Simulation summary

| crystal | space group | case | functional | remark | computed energy gap [eV] | observed |
|---|---|---|---|---|---|---|
| Sr2Cu2PAs | P-6m2 | - | r²SCAN | - | 0.00 | - |
| AgInSe2O8 | C2/m | - | HSE03 | - | 2.81 | - |
| K2PbHfTe4 | P2/m | - | HSE | - | 0.91 | - |
| Pd2InHf | Cmmm | - | PBEsol+DMFT | - | 0.00 | Pd2InHf (Heusler, Fm-3m): band gap = 0 eV (a metal, no gap) |
| B2Al5As4Sb3 | R3m | - | r²SCAN | - | 0.00 | - |
| KMg4Sb3 | R-3m | (0001) in-plane biaxial strain of +2% | r²SCAN | - | 0.96 | - |
| Ga5Al2P3Sb4 | R3m | (0001) in-plane biaxial strain of +1.5% | HSE12s+SOC | - | 0.00 | - |
| Ga4AlP2Sb3 | R3m | - | HSE | doubtful | 0.20 | - |
| MgHgTe2 | P-4m2 | - | GGA-PBEsol | - | 0.56 | - |
| BaSrRh4Ge2As2 | Amm2 | - | HSE | - | 0.00 | - |
| SrCuF4 | I4/mcm | - | GGA-PBEsol | - | 1.06 | - |
| double perovskite Ba2ScSbO6 | - | (001) in-plane biaxial strain of +1.5% | SCAN | - | 3.87 | unstrained Ba2ScSbO6 (Fm-3m): band gap = 4.2 eV (powder, diffuse reflectance) |
| Ti2W | I4/mmm | +3% biaxial strain in (001), no Poisson relaxation | HSE | - | 0.00 | - |
| NaAg3TiSe4 | P-43m | - | HISS | - | 2.50 | - |
| SnGe2Si5 | P-42m | +2% uniaxial strain along [001] | GGA-PBEsol | doubtful: the gap is so narrow that the bands may be crossed or inverted | 0.10 | - |
| Mo3TeS8 | R-3m | - | rVV10 | - | 0.00 | - |
| Mg2PtAg | Cmmm | - | r²SCAN | - | 0.00 | - |
| ZnAlPSe | R3m | (0001) in-plane biaxial strain of +0.8% | HSE | - | 2.94 | - |
| rhodium monophosphide | Pnma | lattice parameters set to CoP values | WC | - | 0.00 | unstrained RhP (phase not stated): band gap = 0 eV (a metal, no gap) |
| Mg4SnSiO8 | F-43m | - | HSE | - | 5.04 | - |
| fluorite-type CoSi2 | Fm-3m | +3% biaxial strain in the (110) plane, other dimensions held | r2SCAN+rVV10 | - | 0.00 | - |
| lanthanum tungsten nitride | Pmc21 | - | HSE | - | 1.21 | LaWN3 (R3c): band gap = 1.2 eV (powder) |
| TaW2Mo | Immm | at 16 GPa | HISS | - | 0.00 | - |
| GaAl3As3Bi | R3m | - | r2SCAN+SOC | - | 0.33 | - |